First-principles data

optB88-vdW predicts that a neutral Hf_i center in epsilon-hafnium dihydride (24-atom simulation cell, H-rich chemical potentials) (remark: doubtful: it includes the strain energy of another functional's geometry) has a formation energy of 10.99 eV.
MACE-MPA-0 (machine-learned potential) predicts that Mn3CuAu2Sn2 [Amm2] has a bulk modulus of 81 GPa.
PBEsol gives the (010) face of příbramite (copper antimony diselenide) [Pnma, orthorhombic] (10.1-Å-thick slab) (remark: doubtful: it includes the strain energy of another functional's geometry) a surface energy of 0.44 J/m².
PBEsol gives InGaAlP3 [C2221, orthorhombic] a volume of 21.9 Å³ per atom.
r²SCAN gives the (010) surface of RuNiGeSi [Pmn21] (11.0 Å film) a mean distance to the nearest neighbour of 2.354 Å, a distance between the film's outermost nuclei of 9.997 Å and a shortest distance between two atoms of 2.317 Å.
LDA gives the (010) FeNiB surface [Ima2, orthorhombic] (5.0-Å-thick slab) a density of states within about 0.2 eV of the Fermi level of 0.864 states/eV per atom, a spin polarisation near the Fermi level of -62.09 % and a largest spin moment on one atom of 2.846 μB.
MACE-MPA-0 (machine-learned potential) predicts that the (010) Pt5NiGe3Si surface [Amm2, orthorhombic] (3.5-Å-thick slab) has a surface energy of 0.80 J/m².
r²SCAN gives the (11-20) surface of Tl3Br2I [P-6m2] (4.5 Å film) (remark: doubtful: it includes the strain energy of another functional's geometry) a surface energy of 0.12 J/m².
PBE predicts that Ga2NP [R3m] has a volume of 16.2 Å³ per atom.
PBEsol+D3 gives a 2D form of ordered BiSbSe1.5Te1.5 [C2/m, monoclinic] (layer number N = 1) (remark: doubtful: it includes the strain energy of another functional's geometry) a cleavage energy of 0.55 J/m².
PBE gives ordered Mg0.5Zn0.5Al2O4 [F-43m, cubic] an electron effective mass of 0.35 electron masses.
PBEsol predicts that the (110) Ta3MoCo2 surface [Fmm2, orthorhombic] (6.4-Å-thick slab) has a surface energy of 3.16 J/m².
HSEsol gives a neutral Te vacancy in WSTe [P-6m2] (24-atom cell) a theoretical gap between filled and empty levels of 0.092 eV.
PBEsol gives Ta2VN3 [P-6] a density of states within about 0.4 eV of the Fermi level of 0.267 states/eV per atom.
PBEsol predicts that the (11-20) ω-titanium surface (6.8-Å-thick slab) has a work function of 4.46 eV. In the lab, Ti (P63/mmc) shows a work function of 4.1 eV (polycrystal, preferred literature value).
MS2 gives TiSSe [P3m1] a density of states within about 0.2 eV of the Fermi level of 0.181 states/eV per atom.
PBEsol gives a neutral V_Zn center (site 1 of 2) in ordered Cd0.2Hg0.4Zn0.4Te [Cm, monoclinic] (30 atoms per supercell, pure elements as reference) (remark: doubtful: it includes the strain energy of another functional's geometry) a formation energy of 1.58 eV.
PBEsol predicts that the (11-20) O3-LCO surface (5.6-Å-thick slab) has a work function of 4.36 eV. In experiments on LiCoO2 (R-3m), the work function is 4.36 eV (p-type).
SCAN gives the (111) silicon-I surface (15.7 Å slab, dangling bonds saturated with H) an electron affinity of 3.78 eV.
PBEsol predicts that the (100) surface of Ag2HgSiTe4 [I-42m] (12.6 Å film) has a theoretical smallest direct gap of 0.981 eV.
PBE gives the (11-20) NiAs-type SnCu surface (4.1-Å-thick slab) a work function of 4.48 eV.
r²SCAN predicts that the (110) surface of RuNiCu [I4mm] (9.1 Å film) (remark: doubtful: it includes the strain energy of another functional's geometry) has a surface energy of 2.42 J/m².
PBEsol predicts that the (100) KAg2AsO4 surface [I-42m, tetragonal] (5.9-Å-thick slab) has a theoretical band gap of 0.86 eV.
HSE06 gives the (001) cesium triiodide surface [Pnma, orthorhombic] (10.5-Å-thick slab) a theoretical band gap of 2.82 eV. Experiment gives bulk CsI3 (Pnma) a band gap of 1.79 eV (single crystal).
PBE+D3(BJ) gives Cu2WP2Cl2 [Fmm2] a bulk modulus of 26 GPa.
HSE06@PBE predicts that the (11-20) ordered ZnS0.5Se0.5 surface [P3m1, trigonal] (5.8-Å-thick slab) has an electron affinity of 3.17 eV.
PBE predicts that TiW [P21/m, monoclinic] has a density of states within about 0.2 eV of the Fermi level of 1.220 states/eV per atom and a mean Fermi velocity of 3.229 10⁵ m/s.
PBEsol predicts that the (010) TaVO5 surface [P21/m, monoclinic] (3.7-Å-thick slab) has a surface energy of 0.53 J/m².
PBE+D3(BJ) gives the (11-20) ordered Ga0.6Al0.4P0.2As0.8 surface [R3m, rhombohedral] (4.0-Å-thick slab) an electron affinity of 3.51 eV.
PBE predicts that the (010) VSi surface [Amm2, orthorhombic] (9.0-Å-thick slab) has a surface energy of 2.09 J/m².
LDA predicts that cubic perovskite potassium nickel trifluoride has a magnetic moment of 0.40 μB per atom.
r2SCAN+D3(BJ) gives a 2D form of indium(III) bromide [C2/m, monoclinic] (2 monolayers) an electron affinity of 4.23 eV.